First-principles data

PBE0-1/3 run on rhombohedral S₂Sb₂Se in #166, -1.5% isotropic strain within the (0001) plane finished: calculated band gap = 1.90 eV; vs measured: S2Sb2Se (alloy, Pnma): band gap 1.42 eV (film, optical transmission)
HSE run on tetragonal Al₂LaPt₅ in #139 finished: average DOS within approximately ±0.2 eV of the Fermi level = 0.229 states/eV per atom
r2SCAN+D3(BJ)-ATM run on Ga2AlNAs2 in Cm finished: volume = 18.7 Å³ per atom
HSE run on cubic Cl₆Cs₂KRh in #225 finished: calculated min. direct gap = 3.285 eV
r²SCAN run on orthorhombic Mg₂Pd₂Sn in #71 finished: density = 6.758 g/cm3, average nearest-neighbor distance = 2.691 angstrom, a-axis lattice constant = 4.390 angstrom, cell length b = 5.605 angstrom, c-axis length = 7.593 angstrom, ⟨dNN⟩ (Sn site, 4-fold coordination) = 2.643 angstrom
WC run on monoclinic tungsten diarsenide (WAs₂) in #12, +2.4% isotropic strain within the (010) plane finished: calculated band gap = 0.00 eV
r²SCAN run on Hg3ZnSTe3 in R3m finished: density = 7.179 g/cm3, average nearest-neighbor distance = 2.667 angstrom, a-axis lattice constant = 4.453 angstrom, c-axis length = 43.72 angstrom, ⟨dNN⟩ (Hg site, 4-fold coordination) = 2.750 angstrom
PET-OMat-S (machine-learned potential) run on TiIrPtFe in Pmmm finished: lowest ω_opt(Γ) (< 0 if imaginary) = 101.0 cm-1
HSE run on cubic ClCsO₄ in #216 finished: volume = 21.3 Å³ per atom; vs measured: volume 21.01 Å³/atom (diffraction)
r²SCAN run on tetragonal IrRhSn₄ in #123 finished: average DOS within approximately ±0.2 eV of the Fermi level = 0.361 states/eV per atom, polarization-averaged intraband plasma energy = 5.553 eV, ab-plane unscreened plasma frequency = 5.718 eV, Drude ħω_p (c-axis component) = 5.208 eV, ρ0λ within the basal plane = 13.05 10⁻¹⁶ Ω m²
HSE12 run on TiIrRhCd in F-43m finished: calculated band gap = 0.00 eV
WC run on tetragonal Ag₂CaZr₂ in #139 finished: average DOS within approximately ±0.2 eV of the Fermi level = 1.102 states/eV per atom
GGA-PBEsol run on orthorhombic O₃PtSr in #74, -2% isotropic strain within the (100) plane finished: lowest ω_opt(Γ) (< 0 if imaginary) = -74.00 cm-1
r²SCAN run on monoclinic scandium niobate (ScNbO₄) in #15 finished: volume = 11.0 Å³ per atom
vdW-DF3-opt1 run on Al2NP in P3m1 (remark: without LO-TO splitting) finished: highest Γ-point phonon frequency = 639 cm-1
HISS run on monoclinic RaS₂ in #15, -0.8% isotropic strain within the (001) plane (remark: without LO-TO splitting) finished: highest Γ-point phonon frequency = 519 cm-1